Be2TeSe (P-4m2)
functional: DFT (r2SCAN)
refractive index n⊥ for polarisation normal to c: 2.508
refractive index for polarisation parallel to the c-axis: 2.505

tetragonal Ag2BeSnS4 (silver beryllium tin sulfide) (I-4, no. 82)
functional: DFT (r2SCAN)
refractive index n⊥ for polarisation normal to c: 2.592
refractive index for polarisation parallel to the c-axis: 2.557

monoclinic MgIn2Te2Se2 (C2, no. 5)
functional: r2SCAN and r2SCAN+rVV10
refractive index with the optical electric field at polar angle 5° from the z-axis and azimuthal angle 0° from the x-axis: 2.556
refractive index for light polarized along the b axis: 2.596
refractive index with the optical electric field at polar angle 85° from the z-axis and azimuthal angle 180° from the x-axis: 2.667

LiZn(CO3)(OH) (Pmn21)
functional: DFT (r2SCAN)
refractive index for light polarized along the a axis: 1.506
refractive index for light polarized along the b axis: 1.660
refractive index for polarisation parallel to the c-axis: 1.577

orthorhombic La3SbS6 (Cmc2_1, no. 36)
functional: DFT (r2SCAN)
refractive index for light polarized along the a axis: 2.489
refractive index for light polarized along the b axis: 2.648
refractive index for polarisation parallel to the c-axis: 2.783

Mg3TeSe2 (Cc)
functional: DFT (r2SCAN)
refractive index with the optical electric field at polar angle 55° from the z-axis and azimuthal angle 0° from the x-axis: 2.130
refractive index for light polarized along the b axis: 2.131
refractive index with the optical electric field at polar angle 35° from the z-axis and azimuthal angle 180° from the x-axis: 2.133

triclinic BaAu2SiSe3S (P1, no. 1)
functional: DFT (r2SCAN)
refractive index with the optical electric field at polar angle 30° from the z-axis and azimuthal angle 86° from the x-axis: 2.438
refractive index with the optical electric field at polar angle 60° from the z-axis and azimuthal angle −84° from the x-axis: 2.541
refractive index with the optical electric field at polar angle 86° from the z-axis and azimuthal angle −177° from the x-axis: 2.719

Ba3SrCa2W2O12 (P1)
functional: DFT (r2SCAN)
refractive index with the optical electric field at polar angle 50° from the z-axis and azimuthal angle 33° from the x-axis: 2.030
refractive index with the optical electric field at polar angle 42° from the z-axis and azimuthal angle −171° from the x-axis: 2.031
refractive index with the optical electric field at polar angle 78° from the z-axis and azimuthal angle −67° from the x-axis: 2.038

rhombohedral ScSbO3 (R3m, no. 160)
functional: DFT (r2SCAN)
refractive index n⊥ for polarisation normal to c: 2.127
refractive index for polarisation parallel to the c-axis: 2.009

hexagonal cadmium bromide (P6_3mc, no. 186)
functional: r2SCAN and r2SCAN+rVV10
refractive index n⊥ for polarisation normal to c: 2.014
refractive index for polarisation parallel to the c-axis: 1.858
experimental value: CdBr2 (R-3m): refractive index = 2.027 (at 589 nm, middle principal value), refractive index = 1.866 (at 589 nm, least principal value)

r-boron nitride
functional: DFT (r2SCAN)
refractive index n⊥ for polarisation normal to c: 2.121
refractive index for polarisation parallel to the c-axis: 1.636
experimental value: BN (P63/mmc): refractive index = 1.5364 (single crystal, at 589 nm, along c, imaging spectroscopic ellipsometry); BN (hexagonal (h-BN), P63/mmc): refractive index = 2.1 (in the basal plane)

tetragonal Ga2TeS2 (I4_1md, no. 109)
functional: DFT (r2SCAN)
refractive index n⊥ for polarisation normal to c: 2.477
refractive index for polarisation parallel to the c-axis: 2.402

LaY2ScSe6 (R3)
functional: DFT (r2SCAN)
refractive index n⊥ for polarisation normal to c: 2.608
refractive index for polarisation parallel to the c-axis: 2.603

tetragonal Al2TeS2 (I4_1md, no. 109)
functional: DFT (r2SCAN)
refractive index n⊥ for polarisation normal to c: 2.298
refractive index for polarisation parallel to the c-axis: 2.247

monoclinic NH4NaPO3F·H2O (Pc, no. 7)
functional: DFT (r2SCAN)
refractive index with the optical electric field at polar angle 86° from the z-axis and azimuthal angle 0° from the x-axis: 1.469
refractive index for light polarized along the b axis: 1.471
refractive index with the optical electric field at polar angle 4° from the z-axis and azimuthal angle 180° from the x-axis: 1.497

orthorhombic Ag2SiS3 (Cmc2_1, no. 36)
functional: DFT (r2SCAN)
refractive index for light polarized along the a axis: 2.445
refractive index for light polarized along the b axis: 2.494
refractive index for polarisation parallel to the c-axis: 2.517

orthorhombic ordered Sn0.5Ge0.5S (Pmn2_1, no. 31)
functional: DFT (r2SCAN)
refractive index for light polarized along the a axis: 3.560
refractive index for light polarized along the b axis: 3.480
refractive index for polarisation parallel to the c-axis: 3.331

hexagonal zinc oxide (P6_3mc, no. 186)
functional: DFT (r2SCAN)
refractive index n⊥ for polarisation normal to c: 2.115
refractive index for polarisation parallel to the c-axis: 2.118
experimental value: ZnO (zincite, P63mc): refractive index = 2.008 (at 589 nm, in the basal plane), refractive index = 2.02 (at 589 nm, along c)

rhombohedral BaMg3(CO3)4 (R32, no. 155)
functional: DFT (r2SCAN)
refractive index n⊥ for polarisation normal to c: 1.688
refractive index for polarisation parallel to the c-axis: 1.532

rhombohedral Zn3Ga2Se6 (zinc gallium selenide) (R3, no. 146)
functional: DFT (r2SCAN)
refractive index n⊥ for polarisation normal to c: 2.531
refractive index for polarisation parallel to the c-axis: 2.569

orthorhombic lithium tartrate (C222_1, no. 20)
functional: DFT (r2SCAN)
refractive index for light polarized along the a axis: 1.595
refractive index for light polarized along the b axis: 1.520
refractive index for polarisation parallel to the c-axis: 1.499

trigonal C7H3N2NaO6 (P3_121, no. 152)
functional: r2SCAN and r2SCAN+rVV10
refractive index n⊥ for polarisation normal to c: 1.664
refractive index for polarisation parallel to the c-axis: 1.692

triclinic Ca4Al2(CO3)(OH)12·5H2O (P1, no. 1)
functional: r2SCAN and r2SCAN+rVV10
refractive index with the optical electric field at polar angle 65° from the z-axis and azimuthal angle 101° from the x-axis: 1.560
refractive index with the optical electric field at polar angle 29° from the z-axis and azimuthal angle −48° from the x-axis: 1.589
refractive index with the optical electric field at polar angle 77° from the z-axis and azimuthal angle −163° from the x-axis: 1.592

monoclinic Li2ZnSnSe4 (lithium zinc tin selenide) (Pc, no. 7)
functional: DFT (r2SCAN)
refractive index with the optical electric field at polar angle 1° from the z-axis and azimuthal angle 0° from the x-axis: 2.282
refractive index for light polarized along the b axis: 2.341
refractive index for light polarized along the a axis: 2.342